- Rb2CO3 (rubidium carbonate) in P21/c, No. 14: revPBE (remark: it relaxed far from the starting structure) E_f -1.64 eV/atom [experiment: formation enthalpy -1136 kJ/mol (298 K)]
- LaIr3 in R-3m: rVV10 E_f -0.55 eV/atom
- thenardite-type cadmium orthosilicate: rev-vdW-DF2 E_f -1.95 eV/atom
- wurtzite zinc sulphide in P63mc, No. 186: BEEF-vdW E_f -0.84 eV/atom [experiment: ZnS (zinc blende, F-43m): formation enthalpy -203 kJ/mol, or -1.05 eV/atom (298 K)]
- Cu3 K1 S2 in C2/m, No. 12: BEEF-vdW E_f -0.48 eV/atom
- Cs1 Cu1 S3 Zr1 in Cmcm, No. 63: r²SCAN+rVV10 E_f -1.52 eV/atom
- Pb3O4 in P42/mbc: rev-vdW-DF2 E_f -1.11 eV/atom [experiment: formation enthalpy -718.6 kJ/mol (298 K, Kubaschewski thermochemical tables)]
- chalcopyrite CuInS2 in I-42d: RPBE E_f -0.45 eV/atom [experiment: formation enthalpy -221.7 kJ/mol, or -0.5744 eV/atom]